DFT results

With r2SCAN, we obtain for GeBiInSe₄ [I4̄m2] (at 2 GPa) (remark: doubtful) a density of states within about 0.2 eV of the Fermi level of 0.094 states/eV per atom.

Calculations on theta-Ni₂Si with PBE (remark: doubtful: it includes the strain energy of another functional's geometry) yield a formation energy of -0.4 eV/atom. Measurements on Ni2Si (δ, orthorhombic, Pnma) find a formation enthalpy of -0.486 eV/atom.

With PBEsol, we obtain for CCr2 [P-3m1] a volume of 10 Å³/atom.

With PBEsol, we obtain for AgAuS [Fddd] (+1.2% biaxial strain in the (001) plane) a lattice constant a of 9.669 Å, a lattice constant b of 10.11 Å, a lattice constant c of 9.932 Å, a density of 9.223 g/cm³, a mean distance to the nearest neighbour of 2.411 Å and a shortest distance from S to its first shell of neighbours of 2.307 Å. Experiment gives unstrained AgAuS (petrovskaite) a density of 9.44 g/cm³ (X-ray density).

With MS2, we obtain for cubic HfO₂ [Fm3̄m] a calculated band gap of 4.0 eV. In experiments on HfO2 (phase not stated), the band gap is 6.0 eV (gate oxide).

Calculations on InGa₂Al₃N₆ [Cm] with PBE yield a volume of 12 Å³/atom.

With LDA, we obtain for NbP [P6̄m2] a volume of 15 Å³/atom.

Calculations on NiNb₂O₆ [P1̄] with PET-OMat-S (machine-learned potential) yield a volume of 13 Å³/atom. In the lab, NiNb2O6 (Pbcn) shows a volume of 11.16 Å³/atom (diffraction).

Calculations on orthorhombic tridymite (SiO₂) [C222₁] with MS2 yield a volume of 15 Å³/atom. When it is measured, the volume is 15.08 Å³/atom (diffraction).

Calculations on cubic Ag₂O [Pn3̄m] with PET-OMat-S (machine-learned potential) (remark: without LO-TO splitting) yield a highest zone-center phonon of 515 cm-1. Measurements on it find a highest zone-centre phonon of 540 cm⁻¹ (powder, 300 K, far-infrared absorption).

With SCAN, we obtain for Sn [Pm3̄m] (at 4 GPa) a density of states within about 0.2 eV of the Fermi level of 0.503 states/eV per atom and a mean Fermi velocity of 14.10 10⁵ m/s.

With PBEsol, we obtain for ZrTiH₂ [Pmmm] (+2% uniaxial strain along [010]) a volume of 11 Å³/atom.